DFT results

| Formula | Symmetry | System | Functional | Remark | Result | lab value |
|---|---|---|---|---|---|---|
| NiAs-type MnSb | #194 | - | DFT-PBE | not the ground state | bulk resistivity × MFP, directional mean 10.31 10⁻¹⁶ Ω m²; in-plane ρ_0 × λ (⊥ c) 10.10 10⁻¹⁶ Ω m²; ρ × λ parallel to the c axis 10.78 10⁻¹⁶ Ω m² | - |
| alpha-BiFeO3 | - | - | DFT-PBEsol | - | largest local magnetic moment (spin contribution) 3.699 μ_B | ordered moment = 3.9 μB (for Fe, give or take 0.2, including the spin that spreads onto neighbouring oxygen, at 5 K, by inelastic neutron scattering, on a single crystal) |
| Cd3ZnS4 | Cm | - | HSE06@PBE | - | computed min. direct gap 2.292 eV | - |
| orthorhombic BaCl2 | #62 | - | DFT-PBE | - | cell volume per atom 30.4 A^3/atom | volume = 29.24 Å³/atom (diffraction) |
| LiAgS2 | Pnnm | +1.5% uniaxial strain along [001] | DFT-PBEsol | - | longest Ag–X distance (X = first-shell neighbor) 2.395 Å; average lateral strain -0.633 % | - |
| Cd2Zn3S3Se2 | #160 | uniaxial strain ε = +1.5% along [0001] | r2SCANh | - | computed min. direct gap 2.249 eV | - |
| GaAlAsBi | #24 | +1% equibiaxial strain in (001) | DFT-r2SCAN | - | energy difference ΔE with respect to the unstrained lattice 1.450 meV/atom; average in-plane normal stress (+ tensile, − compressive) 0.877 GPa | - |
| In6Se5S | - | freestanding sheet, +2% uniaxial strain along the shortest lattice vector, other dimensions fixed | DFT-r2SCAN | - | energy difference ΔE with respect to the unstrained lattice 2.471 meV/atom; in-plane uniaxial stress (+ tensile, − compressive) 1.115 N/m | - |